We ran LDA on Y6OsO12 in R-3 and found that its magnetic moment is 0.11 μB/atom.
We ran PBEsol on AgV₂O₆ in P1̄ (at p = 2 GPa) and found that its magnetic moment is 0.00 μB/atom.
When NiPdFe in I4mm is calculated with WC, the magnetic moment is 1.26 μB/atom.
When GaNiLa₂O₆ in C2/m (ferromagnetic (110) planes stacked antiferromagnetically) is calculated with r²SCAN, the magnetic moment is 0.00 μB/atom.
When FeLa₂BaO₆ in R3̄ (in the unit cell of BaSc₂FeO₆) is calculated with r²SCAN (remark: doubtful), the magnetic moment is 0.20 μB/atom.
When Al₄AgCoRu₃ in Fmm2 (under biaxial strain of +1.2% in the (001) plane) is calculated with r²SCAN, the magnetic moment is 0.31 μB/atom.
When Al₂CuCoIr₂Ti₂ in P4̄m2 (uud state) is calculated with LDA, the magnetic moment is 0.04 μB/atom.
When Nd₃GeN in Pm3̄m is calculated with LDA, the magnetic moment is 2.13 μB/atom.
When Ir₂U in Fd3̄m is calculated with PBEsol+SOC (remark: doubtful), the magnetic moment is 0.25 μB/atom.
When Fe₂B in I4/mcm (120-degree spiral spin configuration) is calculated with PBEsol, the magnetic moment is 0.00 μB/atom. In experiments on Fe2B (I4/mcm), the saturation moment per atom is 1.27 μB (0 K, absolute saturation).
We ran LDA on Hf2VS2Se4 in Cm (on the lattice of Hf2TaS2Se4) and found that its magnetic moment is 0.12 μB/atom.
When BiFe₂Sr₂SbN in Cm is calculated with HSE06, the magnetic moment is 0.06 μB/atom.
When TlFeCl6 in R-3 (spins parallel) is calculated with PBEsol, the magnetic moment is 0.62 μB/atom.
We ran HSE12s on CoTa in P4/mmm (in the unit cell of TaPd) and found that its magnetic moment is 0.78 μB/atom.
We ran r2SCAN+rVV10 on Mn₂TiSe₆ in P3̄m1 (at p = 4 GPa) and found that its magnetic moment is 0.67 μB/atom.
We ran PBE+U on Fe₂Sr₃Ge₄O₁₄ in C2 and found that its magnetic moment is 0.00 μB/atom.
We ran HSE06 on VNbTaO6 in P42nm (spins ferromagnetic) and found that its magnetic moment is 0.33 μB/atom.
We ran PBEsol on V₂Ni₂O₇ in C2/c (in the unit cell of Zn₂V₂O₇) and found that its magnetic moment is 0.36 μB/atom.
We ran LDA on Sn₂Pu in Cmmm and found that its magnetic moment is 0.00 μB/atom.
When AlPdCr₄S₈ in F4̄3m (parallel spin configuration) is calculated with HSE06, the magnetic moment is 0.79 μB/atom.
When Al₂CoPd₆ in Fmmm (under biaxial strain of +1% in the (001) plane) is calculated with PBEsol, the magnetic moment is 0.24 μB/atom.
When Co₇W in Fm3̄m (under biaxial strain of +2% in the (001) plane) is calculated with PBEsol, the magnetic moment is 0.96 μB/atom.
When D03 Fe₃Ge (ferromagnetic) is calculated with mBEEF, the magnetic moment is 1.72 μB/atom. Experimentally, Fe3Ge (Fm-3m) has a saturation moment per atom of 1.323 μB (saturation magnetisation).
When Ni in Fm3̄m is calculated with LDA (VWN), the magnetic moment is 0.61 μB/atom. Measurements on Ni (Fm-3m) find a saturation moment per atom of 0.6 μB (fcc).